orthorhombic SnZr2(100) surface (Pnma, orthorhombic), 8.9 Å film
functional: HISS
calculated E_gap: 0.00 eV

Ir2BiSbSe2 (P21)
functional: r²SCAN
calculated E_gap: 0.92 eV

cubic titanium hydride(111) surface, 12.6 Å film
functional: r²SCAN
calculated E_gap: 0.00 eV
measured: bulk TiH2 (Fm-3m): band gap = 0 eV (metallic, no gap)

monoclinic Br6MnV2 (C2/m, monoclinic), two-dimensional crystal, 1 layer
functional: SOGGA
remark: not the ground state
calculated E_gap: 0.29 eV

orthorhombic ordered TiBr2.5I0.5 (Amm2, orthorhombic)
functional: HSE12s
calculated E_gap: 1.50 eV

As2BaIrRu, thin (100)-oriented layer, about 8 Å thick, with Cu for the outermost Ru
functional: HSE
calculated E_gap: 0.00 eV

hexagonal Ru3Ta(0001) surface (P6_3/mmc, hexagonal), 4.3 Å film
functional: HSE
calculated E_gap: 0.00 eV

orthorhombic STe2Zn3(100) surface (Imm2, orthorhombic), 12.4 Å film
functional: BEEF-vdW
calculated E_gap: 1.80 eV

Zr4RuRh3 (Amm2)
functional: GGA-PBEsol
calculated E_gap: 0.00 eV

tetragonal C5HfNbTi3(110) surface (I4mm, tetragonal), 6.6 Å film
functional: HSE12s
calculated E_gap: 0.00 eV

monoclinic Mo2Sb3 (C2/m, monoclinic)
functional: SOGGA
calculated E_gap: 0.00 eV

AuAg (Imma), (001) surface, 12.1 Å film
functional: MS-B86bl
calculated E_gap: 0.00 eV

orthorhombic IrO8V2W(100) surface (Imm2, orthorhombic), 9.8 Å film
functional: HISS
calculated E_gap: 0.00 eV

tetragonal FeIr4Zn(101) surface (P4/mmm, tetragonal), 10.5 Å film
functional: HSE
remark: not the ground state
calculated E_gap: 0.00 eV

trigonal NiPt2Ru3 (P3m1, trigonal)
functional: GGA-PBEsol
calculated E_gap: 0.00 eV

monoclinic CoGeSc2Si(010) surface (C2/m, monoclinic), 3.9 Å film
functional: r²SCAN+rVV10
calculated E_gap: 0.00 eV